First-principles data

monoclinic NaNiO₂ by LAK -> lattice parameter a 5.400 angstrom, b lattice parameter 2.848 angstrom, c 5.579 angstrom, β 111.38 deg; vs expt.: a = 5.321, b = 2.844, c = 5.582 Å (powder diffraction, on the paper's own axes)
orthorhombic Ba₂SiO₄ (space group Pnma) by DFT (PBE) -> lattice parameter a 7.552 angstrom, b lattice parameter 5.862 angstrom, c 10.385 angstrom; vs expt.: a = 7.513, b = 5.772, c = 10.225 Å (diffraction, on the paper's own axes)
Sr2CaWO6 (space group P21/c) by r2SCAN meta-GGA -> lattice parameter a 5.760 angstrom, b lattice parameter 5.874 angstrom, c 10.027 angstrom, β 125.24 deg; vs expt.: a = 5.77, b = 5.854 Å (powder X-ray diffraction, on the paper's own axes)
hexagonal Sc₃In (space group P6₃/mmc) by BEEF-vdW -> lattice parameter a 6.425 angstrom, c 5.231 angstrom; vs expt.: a = 6.421 Å (Ni3Sn type)
Pb₂V₂O₅(SeO₃)₂ (space group P1̄) by PBE+D3 -> lattice parameter a 6.861 angstrom, b lattice parameter 7.217 angstrom, c 9.898 angstrom, α 97.03 deg, β 92.84 deg, interaxial angle gamma 95.38 deg
clinopyroxene LiCrGe₂O₆ (space group P2₁/c) by PBE0 -> lattice parameter a 9.519 angstrom, b lattice parameter 8.744 angstrom, c 5.359 angstrom, β 102.92 deg; vs expt.: a = 9.792, b = 8.715, c = 5.335 Å (monoclinic pyroxene, low-temperature, 2 K, neutron powder diffraction, on the paper's own axes)
monoclinic KClO3 (space group P21/m) by BLYP -> lattice parameter a 4.748 angstrom, b lattice parameter 5.860 angstrom, c 7.620 angstrom, β 111.02 deg; vs expt.: a = 4.657, b = 5.591, c = 7.099 Å (single crystal, single-crystal X-ray diffraction, on the paper's own axes)
Cr₂₃C₆ (space group Fm3̄m) by RPBE -> lattice parameter a 10.608 angstrom; vs expt.: a = 10.638 Å (cubic)